Calculated properties

Fe2Co3Pt3 [P-4m2]
functional: SevenNet-0 (machine-learned potential)
elastic tensor component C44: 52.30 GPa

AlPtY [P-62m]
functional: PET-OMat-S (machine-learned potential)
formation energy per atom: -1.14 eV atom⁻¹

TaAlBa2O6 [P4/mmm]
functional: DFT (PBE)
B0: 156 GPa

Nb5P6 [P63/mcm]
functional: r2SCAN meta-GGA
electronic DOS in a window of about ±0.4 eV centered on the Fermi energy: 0.476 states/eV per atom

VTaC2 [P4/mmm]
functional: r2SCAN meta-GGA
B0: 323 GPa

Sn2Cu3Ag3 [Pm], +4.5% shear strain between [010] and [100]
functional: DFT (PBEsol)
electronic DOS in a window of about ±0.2 eV centered on the Fermi energy: 0.288 states/eV per atom
energy relative to the unstrained structure: 4.075 meV/atom
shear stress component: 1.781 GPa

AlTiBi2O6 [R3]
functional: SevenNet-l3i5 (machine-learned potential)
remark: without LO-TO splitting
highest Γ-point phonon frequency: 661 cm-1

Pd2SrAs2 [I4/mmm], at 2 GPa
functional: DFT-LDA
volume strain εV: -1.899 %

BiCa3Cl3 [Pm-3m]
functional: WC
hole effective mass (harmonic mean over directions): 0.313 m₀

GeSi3C3Sn [P3m1], at 9 GPa
functional: SevenNet-l3i5 (machine-learned potential)
average volume per atom: 13.5 Å³ per atom

W2Pb6O10Br3Cl [Amm2], +1% uniaxial strain along [001]
functional: HSE06@PBE
computed bandgap energy: 3.60 eV

ordered Na0.5Li0.5Te [P63/mmc]
functional: DFT (PBEsol)
remark: doubtful
electronic DOS in a window of about ±0.2 eV centered on the Fermi energy: 0.061 states/eV per atom

MnCu3 [Pmmm], +3% biaxial strain in the (001) plane, other dimensions held
functional: DFT (PBEsol)
remark: doubtful
energy relative to the unstrained structure: 18.97 meV/atom

Mo3SSe3Te2, sheet, +1% biaxial strain in its plane
functional: revPBE
remark: doubtful
EA: 3.85 eV

PbCd5S2Se4 [Cm], +1.5% uniaxial strain along [010]
functional: GLLB-SC
me*: 0.23 m₀

PbAgLi2 [F-43m]
functional: PET-OMat-S (machine-learned potential)
average volume per atom: 19.2 Å³ per atom
lab value: volume = 18.61 Å³/atom (diffraction)

Cd2AsCl [P3m1]
functional: LAK
formation energy per atom: -0.63 eV atom⁻¹

Ge5Si [Imm2], -3% uniaxial strain along [100], other dimensions held
functional: GFN1-xTB (tight binding)
energy relative to the unstrained structure: 9.074 meV/atom
uniaxial tensile stress (negative in compression): -4.140 GPa

TaSi3C2Ge2 [Cm]
functional: PET-OMAD-S (machine-learned potential)
formation energy per atom: 0.07 eV atom⁻¹

ordered Ga0.5Al0.5P [R3m]
functional: GFN1-xTB (tight binding)
average volume per atom: 21.9 Å³ per atom

WS3 [P4/ncc]
functional: DFT-LDA
computed bandgap energy: 0.66 eV

NbV2 [P-3m1], on the lattice of Ti2Nb
functional: DFT (PBEsol)
electronic DOS in a window of about ±0.2 eV centered on the Fermi energy: 2.151 states/eV per atom
electron spin polarization in an energy window around EF: 0.61 %
highest spin magnetic moment among all atomic sites: 0.117 μ_B

Cu3CdS2Se2 [P3m1]
functional: DFT (PBEsol)
formation energy per atom: -0.21 eV atom⁻¹

Ti2CsP2 [I4/mmm]
functional: DFT (PBEsol)
formation energy per atom: -0.82 eV atom⁻¹

ordered In0.4Al0.6As [C2]
functional: PBE0@PBE
computed smallest direct gap: 2.380 eV

rock-salt SnC
functional: PET-OMAD-S (machine-learned potential)
longitudinal wave velocity of the polycrystalline aggregate: 6.060 km/s
polycrystalline transverse sound velocity: 3.674 km/s
Debye temperature (elastic): 509.8 K

HfZrN2 [P-6m2], +1.5% biaxial strain in the (10-10) plane
functional: PET-OMat-S (machine-learned potential)
energy relative to the unstrained structure: 8.015 meV/atom
mean biaxial stress (tension positive): 7.184 GPa

TiPt3S6Se2 [P3m1], -2.4% biaxial strain in the (0001) plane
functional: PBE+D3(BJ)
average volume per atom: 18.4 Å³ per atom

Sr2TaPbO6 [P4/mmm], at 5 GPa
functional: LAK
electronic DOS in a window of about ±0.2 eV centered on the Fermi energy: 0.046 states/eV per atom

AlScB2N4 [Pm], -2% uniaxial strain along [001]
functional: DFT (PBEsol)
computed smallest direct gap: 2.300 eV

SnHfSr2O6 [I4/m]
functional: r2SCAN meta-GGA
remark: doubtful: it includes the strain energy of another functional's geometry
formation energy per atom: -3.14 eV atom⁻¹

ordered Ge0.25Si0.75O2 [Cmmm], +1.5% biaxial strain in the (010) plane
functional: HSE06@PBE
computed smallest direct gap: 5.192 eV